First-principles data

C14H24F4N4Ti (space group P-1, No. 2) | r2SCAN+rVV10 | volume 8 Å³ per atom [measured: volume = 8.88 Å³/atom (203 K, diffraction)]
VNi4Pt3 (space group I4/mmm, No. 139) | DFT-r2SCAN | sizes of spin moments (with spin-orbit coupling, V) 0.95 μB | sizes of spin moments (with spin-orbit coupling, Ni) 0.28 μB | net spin moment (with spin-orbit coupling) 0.27 μB per formula unit
YCuSn (space group P63/mmc) | DFT-r2SCAN | states at the Fermi level per eV per atom of its element (Y 4d) 0.54 | states at the Fermi level per eV per atom of its element (Cu 3d) 0.076 | states at the Fermi level per eV per atom of its element (Sn 5s) 0.007 | states at the Fermi level per eV per atom of its element (Sn 5p) 0.14
CaPdSi3 (space group I4mm, No. 107) | DFT-r2SCAN (remark: metallic, and in good metals electrons carry most of the heat) | bulk over shear modulus 2.55 | longitudinal sound speed 5.89 km/s | transverse sound speed 2.99 km/s | mean sound speed 3.35 km/s | Debye temperature 383 K | minimum lattice thermal conductivity 0.98 W/(m K)